Computed values

vanadium titanium carbide (V4TiC4) (I4/m); GFN1-xTB (tight binding); bulk modulus K 196 GPa
B8 MgTe, +1.5% biaxial strain in the (11-20) plane; PBEsol; cell volume per atom 26.2 Å³ per atom [lab value: unstrained MgTe (P63mc): volume = 32.42 Å³/atom (diffraction)]
magnesium zinc sulfide (MgZnS2) (Pna21), -0.5% biaxial strain in the (001) plane; PBEsol; static ε_r 7.7
RbCl2F (P4/mmm), -0.5% uniaxial strain along [100]; PET-MAD-S 1.6 (machine-learned potential); cell volume per atom 26.8 Å³ per atom
SnInTlMgS4 (I222); DD-RSH-CAM; computed VBM–CBM gap 1.13 eV
B4 MgSe, +2% biaxial strain in the (0001) plane; G0W0+BSE; refractive index n at 589 nm with electron-hole interaction 2.219 [lab value: unstrained MgSe (phase not stated): refractive index = 2.42 (at 589 nm)]
ScAl2N3 (P3m1); PET-MAD-S 1.6+D3(BJ) (machine-learned potential); mean phonon thermal conductivity κ_ph at a temperature of 300 K 92.88 W/m-K; lattice contribution to the thermal conductivity normal to the c axis at room temperature 115.5 W/m-K; phonon thermal conductivity along the c-axis at room temperature 47.74 W/m-K; average lattice thermal conductivity of the isotopically pure crystal at room temperature 92.95 W/m-K
ZrAgGa (C2/m); AM05 (remark: doubtful: it includes the strain energy of another functional's geometry); enthalpy of formation -0.36 eV atom⁻¹
NbRhGe (F-43m), +1% uniaxial strain along [110]; MACE-MPA-0 (machine-learned potential); E(ε) − E(0) 1.001 meV/atom; σ (uniaxial, tension positive) 1.775 GPa
CrRe3Fe2Al2 (Fmmm); r²SCAN; enthalpy of formation 0.10 eV atom⁻¹
InPtPd2 intermetallic (P4/mmm); SOGGA11; mean density of states in a window of roughly ±0.2 eV centred on E_F 0.829 states/eV per atom; mean magnitude of the group velocity on the Fermi surface 3.548 10⁵ m/s; shear modulus (VRH average) 50.69 GPa; polycrystalline Young's modulus (Hill) 137.7 GPa; elastic stiffness c11 206.6 GPa; elastic stiffness c12 139.6 GPa
Rb4KH5 (R-3m); SCAN+rVV10; enthalpy of formation -0.28 eV atom⁻¹
Ti3MoIr2 intermetallic (Cmmm), -0.5% biaxial strain in the (001) plane; HSE06; cell volume per atom 14.7 Å³ per atom
Sn3Ge4C3 (Cm); MACE-MPA-0 (machine-learned potential); Debye temperature from elastic wave velocities 247.2 K
PdGeSe4 (P2/m); r2SCAN+rVV10 (remark: without LO-TO splitting); ω_max(Γ) 264 cm-1
tin germanide (SnGe5) (Imm2), +4.5% biaxial strain in the (010) plane; PET-MAD-S 1.6 (machine-learned potential) (remark: without LO-TO splitting); ω_max(Γ) 264 cm-1
SrCaZnGa intermetallic (F-43m), on the lattice of SrCaMgGa; HSEsol; mean density of states in a window of roughly ±0.2 eV centred on E_F 0.543 states/eV per atom
rhodium zinc antimonide (Rh3Zn2Sb) (P-3m1), +2% uniaxial strain along [11-20]; PET-OMat-S (machine-learned potential); E(ε) − E(0) 2.565 meV/atom; σ (uniaxial, tension positive) 2.869 GPa
TiAgAl intermetallic (P63/mmc); PBEsol; mean density of states in a window of roughly ±0.2 eV centred on E_F 0.936 states/eV per atom; shear modulus (VRH average) 59.85 GPa; polycrystalline Young's modulus (Hill) 154.4 GPa; elastic stiffness c11 228.9 GPa; elastic stiffness c12 91.37 GPa; elastic stiffness c13 74.36 GPa
Ti2HfZn3 intermetallic (P4/mmm); r²SCAN; computed VBM–CBM gap 0.00 eV
barium silicide (Ba3Si5) (P-62m); PBEsol; lowest Γ-point phonon frequency excluding acoustic modes (imaginary reported as negative) 88.09 cm-1; phonon-limited in-plane resistivity ρ_ab at room temperature 120.5 μΩ cm; c-axis electron-phonon resistivity at room temperature 162.7 μΩ cm; electronic MFP λ_e (T = 300 K) 3.347 nm
CdAl3N (Pm-3m), on the lattice of CdSc3N; HSE06; computed VBM–CBM gap 0.00 eV
In2Bi2S5O (P1); r2SCAN+SOC; cell volume per atom 23.5 Å³ per atom
Nb4Rh intermetallic (R-3m); MACE-MPA-0 (machine-learned potential); bulk modulus K 232 GPa
Nb2MoZn intermetallic (P4/mmm); MACE-MPA-0 (machine-learned potential); bulk modulus K 171 GPa
magnesium cadmium mercury sulfide (MgCd2HgS4) (I-42m); PET-OMat-S (machine-learned potential); cell volume per atom 25.5 Å³ per atom
In3TiRh4 intermetallic (P4/mmm); PET-OMAD-S (machine-learned potential); cell volume per atom 15.7 Å³ per atom
palladium nickel silicide (PdNiSi2) (Pmc21); HSE06; mean density of states in a window of roughly ±0.2 eV centred on E_F 0.224 states/eV per atom
titanium zirconium nitride (Ti2ZrN3) (I4/mmm); r²SCAN; ρ 6.019 g/cc; mean nearest-neighbour distance 2.101 Å; unit cell dimension a 3.101 Å; cell length c 13.14 Å; average distance from the Zr site to its 6 nearest neighbors 2.204 Å
Li3NaB2F10 (C2/m), -0.5% biaxial strain in the (001) plane; r²SCAN; lowest Γ-point phonon frequency excluding acoustic modes (imaginary reported as negative) 45.71 cm-1
scandium niobium silicide (ScNb2Si) (P4/mmm), on the lattice of ScNb2Al; PET-OMat-S (machine-learned potential) (remark: without LO-TO splitting); ω_max(Γ) 298 cm-1
radium strontium palladium oxide (RaSrPd2O6) (P3m1); TM; cell volume per atom 14.7 Å³ per atom